Calculations on GeN<sub>4</sub>SiSn (space group I2<sub>1</sub>2<sub>1</sub>2<sub>1</sub>, orthorhombic) with GGA-PBE (remark: doubtful: it includes the strain energy of another functional's geometry) yield a formation energy per atom of -0.14 eV/atom. Calculations on HfO<sub>4</sub>W(010) surface (space group Pmmm, orthorhombic) (slab thickness = 10.3 Å) with r²SCAN yield a vacuum work function of 5.62 eV. Calculations on AsGa<sub>2</sub>Sb (space group Cm, monoclinic) with r²SCAN yield a cell volume per atom of 25.8 Å³/atom. Calculations on Hg substituting for Al in zinc-blende AlP (space group F-43m) (1 in 27) with HSE yield a calculated maximum gap around the Fermi energy of 1.698 eV, a calculated gap between the highest occupied and lowest unoccupied levels of 0.113 eV and a highest spin moment of any atom of 0.076 μ_B. Measurements on undoped AlP (F-43m) find a band gap of 2.45 eV (300 K, indirect absorption edge). Calculations on PbSi<sub>5</sub>(11-20) surface (space group P3m1, trigonal) (slab thickness = 4.0 Å) with LDA (remark: doubtful: it includes the strain energy of another functional's geometry) yield a surface energy γ of 1.01 J/m^2. With HSE06@PBE, we obtain for a neutral sulfur-on-platinum antisite defect in tetragonal PtS (-1% biaxial strain in the (001) plane, 32-atom supercell) a calculated maximum gap around the Fermi energy of 1.200 eV and a calculated gap between the highest occupied and lowest unoccupied levels of 1.200 eV. Experiment gives PtS (tetragonal, B17, P42/mmc) a band gap of 0.64 eV (polycrystal, thermal gap, p-type). With GGA-PBEsol, we obtain for BaCd<sub>2</sub>Sb<sub>2</sub> (space group P-3m1, trigonal) a DOS near E<sub>F</sub> (about ±0.4 eV) of 0.049 states/eV per atom. Calculations on hcp Zn(0001) surface (space group P6<sub>3</sub>/mmc, hexagonal) (slab thickness = 7.2 Å) with GGA-PBEsol yield a nearest-neighbor distance averaged over all atoms of 2.612 Å, an extent of the slab's atomic coordinates along the surface normal of 4.715 Å and a minimum distance between any two atoms of 2.612 Å. Calculations on a substitutional antimony impurity at the tin site in a sheet of Se<sub>4</sub>SnZr (1 out of 6) with PET-MAD-S 1.6 (machine-learned potential) yield a substitution energy E<sub>sub</sub> of 0.55 eV. With WC, we obtain for C54 Si<sub>2</sub>Ti(100) surface (space group Fddd, orthorhombic) (slab thickness = 3.6 Å) a DOS near E<sub>F</sub> (about ±0.2 eV) of 0.638 states/eV per atom. With GGA-PBE, we obtain for the (110) surface of ZnTe (space group F-43m) (19.7 Å film) a surface energy γ of 0.25 J/m^2. Measurements on it find a surface energy of 0.56 J/m² ((110) face, fracture energy, fracture experiments). With GGA-PBEsol, we obtain for As<sub>2</sub>Ga<sub>3</sub>P(100) surface (space group Imm2, orthorhombic) (slab thickness = 5.9 Å) a surface energy γ of 0.79 J/m^2. Calculations on the (110) surface of MoNi (space group P4/mmm) (7.4 Å film) with rSCAN yield a vacuum work function of 4.42 eV. Calculations on a substitutional zinc impurity at the gallium site (site 2 of 4) in Ga<sub>4</sub>Se<sub>3</sub>Te (space group P3m1, trigonal) (1 out of 16) with LDA (remark: doubtful: it includes the strain energy of another functional's geometry) yield a substitution energy E<sub>sub</sub> of 0.49 eV. Calculations on the (100) surface of MgSiO3 (space group C2/m) (15.5 Å film) with WC (remark: doubtful: it includes the strain energy of another functional's geometry) yield a surface energy γ of 1.35 J/m^2. With GGA-PBE, we obtain for CoCu<sub>2</sub>(110) surface (space group Fm-3m, cubic) (slab thickness = 3.9 Å) a vacuum work function of 4.42 eV. With r²SCAN, we obtain for AlB<sub>3</sub>P<sub>4</sub> (space group P-43m, cubic) a D<sub>calc</sub> of 2.745 g/cm^3, a nearest-neighbor distance averaged over all atoms of 2.060 Å, a lattice parameter a of 4.804 Å, an average nearest-neighbor distance around B (CN = 4) of 2.036 Å and an average nearest-neighbor distance around Al (CN = 4) of 2.229 Å. With PBE+rVV10L+U, we obtain for a nanosheet of BrCrO an IP of 6.39 eV. Calculations on Sn substituting for Ge in Si7Ge (space group P-43m) (1 in 4) with r²SCAN yield a lattice parameter a of 5.492 Å, a mean dopant-site bond length (CN = 4) of 2.536 Å and a relative change in mean atomic volume of 1.512 %. Calculations on C<sub>4</sub>PdPtRb<sub>4</sub>(010) surface (space group C2/m, monoclinic) (slab thickness = 10.7 Å) with GGA-PBEsol yield an EA of 1.21 eV. With PBE+D3, we obtain for Cs<sub>2</sub>O<sub>3</sub>Pb (space group Cmcm, orthorhombic) (remark: doubtful: it includes the strain energy of another functional's geometry) a formation energy per atom of -1.27 eV/atom. With HSE, we obtain for a sheet of InSbSe3 a calculated maximum gap around the Fermi energy of 1.200 eV and a calculated gap between the highest occupied and lowest unoccupied levels of 1.200 eV. Calculations on BaS<sub>2</sub>Sn(010) surface (space group P2<sub>1</sub>/c, monoclinic) (slab thickness = 6.0 Å) with HSE06@PBE yield an IP of 4.38 eV. With HSE06@PBE, we obtain for a substitutional molybdenum impurity at the niobium site (site 2 of 2) in LaNb<sub>2</sub>O<sub>8</sub>Y (space group C2, monoclinic) (1 out of 4) a calculated maximum gap around the Fermi energy of 2.760 eV, a calculated gap between the highest occupied and lowest unoccupied levels of 1.771 eV, a net magnetic moment of the simulation cell (spin only) of 1 μ_B and a highest spin moment of any atom of 0.741 μ_B.